BaGdSi4 in #71 (-1% equibiaxial strain in (010)) was studied in PBEsol, where its lattice constant a equals 3.871 Å, its lattice constant b equals 7.467 Å, its lattice constant c equals 8.923 Å, its density equals 5.240 g/cm³, its mean distance to the nearest neighbour equals 2.636 Å and its shortest distance from Gd to its first shell of neighbours equals 3.075 Å.

Mo3Co3SnGeSi2 in #6 was studied in PBEsol, where its lattice constant a equals 5.892 Å, its lattice constant b equals 3.514 Å, its lattice constant c equals 6.935 Å, its density equals 8.239 g/cm³, its mean distance to the nearest neighbour equals 2.334 Å and its β of the conventional cell equals 91.37 °.

CdSn5O6 in #25 (-3% equibiaxial strain in (001)) was studied in PBE+D3(BJ), where its lattice constant a equals 3.732 Å, its lattice constant b equals 11.09 Å, its lattice constant c equals 4.736 Å, its density equals 6.794 g/cm³, its mean distance to the nearest neighbour equals 2.164 Å and its shortest distance from O to its first shell of neighbours equals 2.125 Å.

Within LDA, SiCO4 in #65 is found to have a lattice constant a of 5.829 Å and a density of 4.110 g/cm³.

Experimentally, unstrained Ta2O5 (phase not stated) has a density of 8.2 g/cm³ (printed as specific gravity). Within PBEsol, Ta2O5 in Pmmn (+1.5% uniaxial strain along [001]) is found to have a lattice constant a of 3.839 Å, a lattice constant b of 12.96 Å, a lattice constant c of 3.925 Å, a density of 7.514 g/cm³, a mean distance to the nearest neighbour of 1.902 Å and a shortest distance from Ta to its first shell of neighbours of 1.857 Å.

Within PBEsol, Li3Al2Bi2 in #12 is found to have a lattice constant a of 16.67 Å, a lattice constant b of 4.524 Å, a lattice constant c of 4.365 Å, a density of 5.109 g/cm³, a mean distance to the nearest neighbour of 2.811 Å and a β of the conventional cell of 103.3 °.

When unstrained BiFeO3 (R3c) is measured, the density is 8.37 g/cm³. tetragonal BiFeO3 (+1.6% equibiaxial strain in (001)) was studied in rev-vdW-DF2, where its lattice constant a equals 3.774 Å, its lattice constant c equals 4.645 Å, its density equals 7.851 g/cm³, its mean distance to the nearest neighbour equals 2.000 Å, its shortest distance from O to its first shell of neighbours equals 1.848 Å and its longest distance from O to its first shell of neighbours equals 1.984 Å.

Si2C in #156 was studied in PBEsol, where its lattice constant a equals 3.058 Å, its lattice constant c equals 18.68 Å, its density equals 2.993 g/cm³, its mean distance to the nearest neighbour equals 1.985 Å, its shortest distance from Si to its first shell of neighbours equals 1.875 Å and its longest distance from Si to its first shell of neighbours equals 2.608 Å.

GaB2N2As in #8 (-1.2% equibiaxial strain in (001)) was studied in LDA, where its lattice constant a equals 9.658 Å, its lattice constant b equals 2.983 Å, its lattice constant c equals 4.418 Å, its density equals 5.564 g/cm³, its mean distance to the nearest neighbour equals 1.699 Å and its shortest distance from N to its first shell of neighbours equals 1.547 Å.

HfSn3S7Se in #156 (at 6 gigapascals) was studied in PBE+D3(BJ), where its lattice constant a equals 3.594 Å, its lattice constant c equals 21.55 Å, its density equals 5.772 g/cm³, its mean distance to the nearest neighbour equals 2.548 Å, its shortest distance from Sn to its first shell of neighbours equals 2.544 Å and its longest distance from Sn to its first shell of neighbours equals 2.645 Å.

Sr2ZrTiO6 in #38 was studied in PBE, where its lattice constant a equals 8.017 Å, its lattice constant b equals 5.789 Å, its lattice constant c equals 5.860 Å, its density equals 5.010 g/cm³ and its mean distance to the nearest neighbour equals 2.079 Å.

HfCrNi2B2 in #189 was studied in PBE, where its lattice constant a equals 8.353 Å and its lattice constant c equals 3.174 Å.

Within PBE, BaSrCaMgSi2O8 in #156 (-3% uniaxial strain parallel to [0001]) is found to have a lattice constant a of 5.565 Å, a lattice constant c of 6.769 Å, a density of 4.331 g/cm³, a mean distance to the nearest neighbour of 1.835 Å, a shortest distance from Si to its first shell of neighbours of 1.597 Å and a longest distance from Si to its first shell of neighbours of 1.656 Å.

Experimentally, Ti2Pd3 (Cmcm) has a = 14.33, b = 4.64, c = 4.61 Å (diffraction, on the paper's own axes). Ti2Pd3 in Cmcm was studied in r2SCAN, where its lattice constant a equals 14.30 Å, its lattice constant b equals 4.696 Å, its lattice constant c equals 4.603 Å, its density equals 8.918 g/cm³ and its mean distance to the nearest neighbour equals 2.629 Å.

In the lab, CsCuO (Cmcm) shows a = 5.899, b = 10.238, c = 5.086 Å (diffraction, on the paper's own axes). Within PBEsol, CsCuO in #63 is found to have a lattice constant a of 5.887 Å, a lattice constant b of 10.35 Å, a lattice constant c of 4.956 Å, a density of 4.675 g/cm³ and a mean distance to the nearest neighbour of 2.213 Å.

Within PBE, Mn2AlSb in #4 is found to have a lattice constant a of 4.938 Å, a lattice constant b of 4.992 Å, a lattice constant c of 4.944 Å, a density of 7.048 g/cm³, a mean distance to the nearest neighbour of 2.535 Å and a β of the conventional cell of 90.59 °.

Within PBEsol, Pd2GeSi in #4 (+1.2% equibiaxial strain in (001)) is found to have a lattice constant a of 5.023 Å, a lattice constant b of 4.775 Å, a lattice constant c of 5.008 Å, a density of 8.730 g/cm³, a mean distance to the nearest neighbour of 2.500 Å and a shortest distance from Pd to its first shell of neighbours of 2.444 Å.

Within PBE+D3(BJ), HfZrTi2S8 in #156 is found to have a lattice constant a of 3.503 Å, a lattice constant c of 22.45 Å, a density of 4.327 g/cm³, a mean distance to the nearest neighbour of 2.484 Å, a shortest distance from S to its first shell of neighbours of 2.442 Å and a longest distance from S to its first shell of neighbours of 2.529 Å.

Within PBEsol, InGaAlAs3 in #156 is found to have a lattice constant a of 4.106 Å, a lattice constant c of 10.09 Å, a density of 4.918 g/cm³ and a mean distance to the nearest neighbour of 2.481 Å.

Within PBE, Co2PBr in P-6m2 (-1.5% biaxial strain in the (0001) plane) is found to have a lattice constant a of 3.211 Å, a lattice constant c of 6.365 Å, a density of 6.685 g/cm³, a mean distance to the nearest neighbour of 2.339 Å, a shortest distance from Br to its first shell of neighbours of 2.700 Å and a longest distance from Br to its first shell of neighbours of 2.700 Å.

NaFeGe3O8 in #2 was studied in PBE+U, where its lattice constant a equals 7.623 Å, its lattice constant b equals 7.815 Å and its lattice constant c equals 8.279 Å.

Experiment gives Ca2NiWO6 (P21/c) a = 5.405 Å (powder diffraction, on the paper's own axes). Within PBE+U, Ca2NiWO6 in P21/c is found to have a lattice constant a of 5.449 Å, a lattice constant b of 5.624 Å, a lattice constant c of 9.463 Å and a β of the conventional cell of 124.7 °.

In2GaSb2As in #44 was studied in PBEsol, where its lattice constant a equals 4.398 Å, its lattice constant b equals 13.26 Å, its lattice constant c equals 6.230 Å, its density equals 5.645 g/cm³ and its mean distance to the nearest neighbour equals 2.610 Å.

Within LDA, MgZnF4 in Cmmm (-0.8% uniaxial strain along [010]) is found to have a lattice constant a of 6.473 Å, a lattice constant b of 6.454 Å, a lattice constant c of 3.059 Å, a density of 4.306 g/cm³, a mean distance to the nearest neighbour of 1.959 Å and a shortest distance from Mg to its first shell of neighbours of 1.939 Å.

Ga4AlAs5 in #44 (+0.75% uniaxial strain parallel to [010]) was studied in r2SCAN, where its lattice constant a equals 4.010 Å, its lattice constant b equals 20.18 Å, its lattice constant c equals 5.651 Å, its density equals 4.942 g/cm³, its mean distance to the nearest neighbour equals 2.455 Å and its shortest distance from Al to its first shell of neighbours equals 2.452 Å.

SmNiFeSn2 in I-4m2 (at 4 GPa) was studied in PBEsol, where its lattice constant a equals 4.291 Å, its lattice constant c equals 10.54 Å, its density equals 8.602 g/cm³, its mean distance to the nearest neighbour equals 2.647 Å, its shortest distance from Sn to its first shell of neighbours equals 2.473 Å and its longest distance from Sn to its first shell of neighbours equals 2.473 Å.

Within r2SCAN+D3(BJ), Sn4S3Se4Te in P3m1 (+3% uniaxial strain along [0001]) is found to have a lattice constant a of 3.784 Å, a lattice constant c of 25.55 Å, a density of 5.317 g/cm³, a mean distance to the nearest neighbour of 2.673 Å, a shortest distance from S to its first shell of neighbours of 2.610 Å and a longest distance from S to its first shell of neighbours of 2.613 Å.

Fe14CoNi in #65 was studied in PBEsol, where its lattice constant a equals 5.592 Å, its lattice constant b equals 7.924 Å, its lattice constant c equals 7.910 Å, its density equals 8.523 g/cm³, its mean distance to the nearest neighbour equals 2.416 Å and its shortest distance from Co to its first shell of neighbours equals 2.406 Å.

As measured, KAg3Se2 (C2/m) has a = 16.61, b = 4.384, c = 8.759 Å (crystal structure determination, on the paper's own axes). Within PBEsol, KAg3Se2 in #12 is found to have a lattice constant a of 16.28 Å, a lattice constant b of 4.297 Å, a lattice constant c of 8.717 Å, a density of 6.245 g/cm³, a mean distance to the nearest neighbour of 2.725 Å and a β of the conventional cell of 114.8 °.

Within PBE, Ta3TiC4 in #47 is found to have a lattice constant a of 3.143 Å, a lattice constant b of 4.452 Å, a lattice constant c of 6.284 Å, a density of 12.06 g/cm³, a mean distance to the nearest neighbour of 2.211 Å and a shortest distance from C to its first shell of neighbours of 2.204 Å.

GaAl4BN6 in #156 was studied in PBEsol, where its lattice constant a equals 3.043 Å, its lattice constant c equals 14.82 Å, its density equals 3.807 g/cm³ and its mean distance to the nearest neighbour equals 1.812 Å.

PdNi7Ge7Si in #6 was studied in PBE, where its lattice constant a equals 5.380 Å, its lattice constant b equals 3.510 Å, its lattice constant c equals 11.79 Å, its density equals 7.856 g/cm³, its mean distance to the nearest neighbour equals 2.364 Å and its β of the conventional cell equals 90.08 °.